DFT results

Q: What does DFT (PBEsol) give for In<sub>3</sub>PAsBi [No. 6] (ε<sub>biax</sub> = -0.8% in the (001) plane)?
A: The theoretical energy gap is 0.00 eV.

Task: estimate the DFT (PBE) result for CuZnS<sub>2</sub> [No. 115] (ε<sub>biax</sub> = +1% in the (110) plane).
Answer: theoretical energy gap 0.00 eV

Q: What does TASK give for InAlP<sub>2</sub> [No. 156]?
A: The theoretical energy gap is 2.38 eV.
Experimentally, Al0.5In0.5P (alloy, F-43m) has a smallest direct gap of 2.69 eV (film, 5 K).

Task: estimate the MS2 result for WTiO<sub>4</sub> [No. 113].
Answer: theoretical energy gap 0.00 eV

Task: estimate the PBE0@PBE result for Al<sub>2</sub>O<sub>3</sub> [No. 160] (ε<sub>biax</sub> = -3% in the (0001) plane).
Answer: theoretical energy gap 7.01 eV
In experiments on unstrained Al2O3 (α (sapphire), R-3c), the band gap is 8.8 eV.

Task: estimate the HSE06+D3(BJ) result for TiSiC2 [Cm] (at 6 GPa).
Answer: theoretical energy gap 1.67 eV

Q: What does rev-vdW-DF2 give for Al<sub>2</sub>GeSiO<sub>7</sub> [No. 8]?
A: The theoretical energy gap is 3.39 eV.

Q: What does HSE06@PBE give for Pb<sub>2</sub>SiSe<sub>4</sub> [No. 14] (ε_[001] = +2%, uniaxial)?
A: The theoretical energy gap is 2.29 eV.

Task: estimate the HSE06 hybrid DFT result for TiO<sub>2</sub> [No. 137].
Answer: theoretical energy gap 3.97 eV
When TiO2 (phase not stated) is measured, the band gap is 3.0 eV (bulk).

Task: estimate the PW91 result for PbSi<sub>5</sub> [No. 10].
Answer: theoretical energy gap 0.00 eV

Q: What does DFT (PBEsol) give for Sc<sub>2</sub>CO [No. 166]?
A: The theoretical energy gap is 0.00 eV.

Q: What does GW (G0W0 from PBE) give for Al<sub>4</sub>Se<sub>3</sub>S [No. 156] (ε_[11-20] = +1%, uniaxial)?
A: The theoretical energy gap is 1.95 eV.

Q: What does HSE06@PBE give for Cd5ZnSSe5 [Cm]?
A: The theoretical energy gap is 1.46 eV.

Q: What does PBE+U give for Ag<sub>2</sub>MnSiO<sub>4</sub> [No. 164] (ε<sub>biax</sub> = +4.5% in the (0001) plane)?
A: The theoretical energy gap is 0.00 eV.

Task: estimate the GLLB-SC result for Pb2ZrSnO6 [R3m] (-0.8% biaxial strain in the (0001) plane).
Answer: theoretical energy gap 5.16 eV

Q: What does DFT (PBE) give for hexagonal YSi<sub>2</sub>?
A: The theoretical energy gap is 0.00 eV.
Experiment gives YSi2 (phase not stated) a band gap of 0 eV (metallic, no gap).